Simulation summary

Within PBE, PbBa3F8 (space group #221) is found to have a volume of 19.6 Å³ per atom.
Within PET-OMat-S (machine-learned potential), TiSi5C6 (space group P3m1) (-0.5% uniaxial strain along [11-20]) is found to have a volume of 10.9 Å³ per atom.
Within SevenNet-l3i5 (machine-learned potential), AgLa3SiS7 (space group #173) is found to have a volume of 23.2 Å³ per atom. Measurements on it find a volume of 22.67 Å³/atom (293 K, diffraction).
Ni2GeSi (space group P21) was studied in PBE, where its volume equals 12.6 Å³ per atom.
Mo2W2Nb (space group #69) (+2% [100] uniaxial strain) was studied in PET-MAD-S 1.6 (machine-learned potential), where its volume equals 16.4 Å³ per atom.
Within SevenNet-l3i5+D3(BJ) (machine-learned potential), InCu2ScO4 (space group #164) is found to have a volume of 13.3 Å³ per atom.
Within PET-OMat-S (machine-learned potential), LiAsCr4O8 (space group I-4m2) (remark: doubtful) is found to have a volume of 11.2 Å³ per atom.
Within MACE-MPA-0 (machine-learned potential), CuSr2TeO6 (space group #87) (+2.4% (001) biaxial strain) is found to have a volume of 13.1 Å³ per atom. In the lab, unstrained CuSr2TeO6 (I4/m) shows a volume of 12.49 Å³/atom (diffraction).
Cu2CsCl3 (space group #63) (+1.6% (001) biaxial strain) was studied in r2SCAN, where its volume equals 26.8 Å³ per atom. Experimentally, unstrained Cu2CsCl3 (Cmcm) has a volume of 26.35 Å³/atom (diffraction).
Within PBE, LiFeP2O7 (space group P21) (-2% uniaxial strain along [001]) (remark: not the ground state) is found to have a volume of 12.2 Å³ per atom. When unstrained LiFeP2O7 (P21) is measured, the volume is 11.60 Å³/atom (diffraction).
Within GFN1-xTB (tight binding), Si8C3Ge5 (space group #8) (+1.2% (001) biaxial strain) is found to have a volume of 18.7 Å³ per atom.
GaIn2As2Sb (space group #164) (-2.4% (0001) biaxial strain) was studied in r2SCAN, where its volume equals 22.7 Å³ per atom.
Within PBEsol, ordered Sn0.5Si0.5O2 (space group #31) (ordered Pm structure with 33% unlike-atom pairs) is found to have a volume of 9.9 Å³ per atom.
Al2LaCsGe2 (space group #25) was studied in PBE, where its volume equals 27.9 Å³ per atom.
Within PBE, ordered Ga0.5Al0.5N (space group #156) is found to have a volume of 11.2 Å³ per atom.
SiO2 (space group Cmcm) (+1% biaxial strain in the (100) plane) was studied in non-SCC DFTB (tight binding), where its volume equals 17.7 Å³ per atom. In the lab, unstrained SiO2 (P3121) shows a volume of 12.62 Å³/atom (diffraction).
CdHgSTe (space group R3m) was studied in MACE-MPA-0 (machine-learned potential), where its volume equals 31.9 Å³ per atom.
ordered Ga0.75Al0.25N (space group #156) (+1.2% (10-10) biaxial strain) was studied in PET-OMat-S (machine-learned potential), where its volume equals 11.7 Å³ per atom.
Within PET-OMat-S (machine-learned potential), theta-CuAl2 (+2% (001) biaxial strain) is found to have a volume of 15.2 Å³ per atom. When unstrained CuAl2 (I4/mcm) is measured, the volume is 14.96 Å³/atom (diffraction).
Within PET-OMat-S+D3(BJ) (machine-learned potential), GaIn2AsSb2 (space group #156) (external pressure of 1.5 GPa) is found to have a volume of 29.9 Å³ per atom.
Within PBE, TaBiSe4 (space group #15) is found to have a volume of 32.8 Å³ per atom.
TaSbO5 (space group #1) (ordered P1 structure with 67% unlike-atom pairs) was studied in SevenNet-l3i5 (machine-learned potential), where its volume equals 14.1 Å³ per atom.
SnInMn6C2 (space group #123) was studied in PBEsol, where its volume equals 11.4 Å³ per atom.
Hf3SnO8 (space group Fmm2) was studied in SevenNet-0 (machine-learned potential), where its volume equals 11.5 Å³ per atom.